Calculated properties

1. ilmenite-type sodium niobate (space group R-3): vdW-DF2 mean atomic volume 13.5 A^3/atom [observed: volume 12.83 Å³/atom (diffraction)]
2. AlInSbBi (space group Pmm2), (010) in-plane biaxial strain of -0.8%: HSE06 calculated minimum direct band gap 0.212 eV
3. BaSiN2 (space group I-42d): PET-MAD-S 1.6 (machine-learned potential) (remark: without LO-TO splitting) ω_max(Γ) 994 cm^-1
4. HfSnO4 (space group Cmmm): PET-MAD-S 1.6 (machine-learned potential) mean atomic volume 12.3 A^3/atom
5. AgAl7 (space group P2/m): r2SCAN lattice parameter a 4.835 Å, b lattice parameter 2.872 Å, lattice parameter c 9.454 Å, mass density 3.815 g/cm^3, mean nearest-neighbour distance 2.807 Å, lattice parameter β (conventional cell) 100.3 deg
6. MgBeCd4Se2Te4 (space group C2), -1% uniaxial strain along [010]: BEEF-vdW elastic strain energy 0.301 meV per atom, axial stress under uniaxial loading (tensile positive) -0.256 GPa
7. In3Al4P3As4 (space group R3m): r2SCAN (remark: doubtful) electron band mass 0.36 m_e
8. W4Mo3 (space group R-3m): HSE06 density of states N(E) averaged over approximately EF ± 0.2 eV 0.362 states/eV per atom
9. BaMoO4 (barium molybdate) (space group I4_1/amd): r2SCAN mass density 4.304 g/cm^3, mean nearest-neighbour distance 1.927 Å, lattice parameter a 8.012 Å, lattice parameter c 7.146 Å, min. NN distance for Mo 1.773 Å [observed: BaMoO4 (I41/a): density 4.975 g/cm³ (298 K)]
10. TiSnS4 (space group P222_1): PET-MAD-S 1.6 (machine-learned potential) B0 15 GPa
11. vacancy-ordered double perovskite cesium hafnium bromide (space group Fm-3m): HSE06 mean atomic volume 38.5 A^3/atom
12. antifluorite rubidium monoxide (space group Fm-3m): r2SCAN (remark: without LO-TO splitting) ω_max(Γ) 179 cm^-1